{"compound": "FeCo3Ge", "space_group": "Cmcm, #63", "system": "under an applied pressure of 6 GPa", "method": "HSE06", "density of states within about 0.2 eV of the Fermi level [states/eV per atom]": 0.158, "spin polarisation near the Fermi level [%]": 39.98, "largest spin moment on one atom [μB]": 3.238}
{"compound": "SmCo2P2", "space_group": "I4/mmm, #139", "system": "ε_[001] = -0.8%, uniaxial", "method": "PBEsol", "density of states within about 0.2 eV of the Fermi level [states/eV per atom]": 2.048, "spin polarisation near the Fermi level [%]": 78.44, "largest spin moment on one atom [μB]": 5.297, "energy relative to the unstrained cell [meV/atom]": 0.238, "uniaxial stress, positive in tension [GPa]": -0.898}
{"compound": "In2Al3N4P", "space_group": "I-4m2, #119", "method": "LDA", "density of states within about 0.2 eV of the Fermi level [states/eV per atom]": 0.064}
{"compound": "NaRuS3", "space_group": "R-3", "method": "PBEsol", "density of states within about 0.2 eV of the Fermi level [states/eV per atom]": 0.318}
{"compound": "ZrB", "space_group": "Pnma", "method": "r2SCAN", "density of states within about 0.2 eV of the Fermi level [states/eV per atom]": 0.574, "shear modulus (Hill average) [GPa]": 145.2, "Young's modulus (Hill average) [GPa]": 342.2, "Poisson's ratio (Hill average)": 0.178, "longitudinal speed of sound in a polycrystal [km/s]": 7.713, "transverse speed of sound in a polycrystal [km/s]": 4.827}
{"compound": "Fe4Cu3Pt2", "space_group": "Imm2, #44", "method": "r2SCAN", "density of states within about 0.2 eV of the Fermi level [states/eV per atom]": 0.644, "spin polarisation near the Fermi level [%]": -59.58, "largest spin moment on one atom [μB]": 3.110}
{"compound": "Pb2MgSn2S5", "space_group": "R-3m, #166", "method": "PBEsol", "density of states within about 0.2 eV of the Fermi level [states/eV per atom]": 0.028}
{"compound": "TiNi2Pt", "space_group": "P4/mmm, #123", "method": "LDA", "remark": "doubtful: the average over energy may be far from the value at the Fermi level itself, and can even change the other way", "density of states within about 0.2 eV of the Fermi level [states/eV per atom]": 0.359}
{"compound": "LaNiPtSn2", "space_group": "P4/nmm, #129", "method": "r2SCAN", "density of states within about 0.2 eV of the Fermi level [states/eV per atom]": 0.529}
{"compound": "L21 MnCo2Ge", "system": "+0.8% (001) biaxial strain", "method": "r2SCAN", "density of states within about 0.2 eV of the Fermi level [states/eV per atom]": 0.328, "mean Fermi velocity [10⁵ m/s]": 5.296, "spin polarisation near the Fermi level [%]": 75.10, "largest spin moment on one atom [μB]": 3.267, "energy relative to the unstrained cell [meV/atom]": 1.269, "mean in-plane stress, positive in tension [GPa]": 2.297, "measured": "unstrained MnCo2Ge (Fm-3m): ordered moment 3.25 μB (for Mn, XMCD)"}
{"compound": "CoAg7", "space_group": "Fm-3m, #225", "method": "PBEsol", "remark": "not the ground state; doubtful", "density of states within about 0.2 eV of the Fermi level [states/eV per atom]": 0.579}
{"compound": "BaIrRh2In4", "space_group": "R-3m, #166", "system": "+4.5% (11-20) biaxial strain", "method": "v2-sregTM", "density of states within about 0.2 eV of the Fermi level [states/eV per atom]": 0.574}
{"compound": "YHg2Ga2", "space_group": "I4/mmm, #139", "system": "lattice parameters set to YZn2Ga2 values", "method": "MS-PBEl", "density of states within about 0.2 eV of the Fermi level [states/eV per atom]": 0.244}
{"compound": "Ba3Al2In4", "space_group": "C2/m, #12", "method": "PBEsol", "density of states within about 0.2 eV of the Fermi level [states/eV per atom]": 0.510}
{"compound": "ScHfYTi5", "space_group": "Amm2, #38", "system": "lattice parameters set to ScHfZrTi5 values", "method": "PBEsol", "density of states within about 0.2 eV of the Fermi level [states/eV per atom]": 0.909}
{"compound": "ErOs2", "space_group": "Fd-3m, #227", "method": "PBEsol", "density of states within about 0.2 eV of the Fermi level [states/eV per atom]": 2.234, "spin polarisation near the Fermi level [%]": -50.46, "largest spin moment on one atom [μB]": 2.661}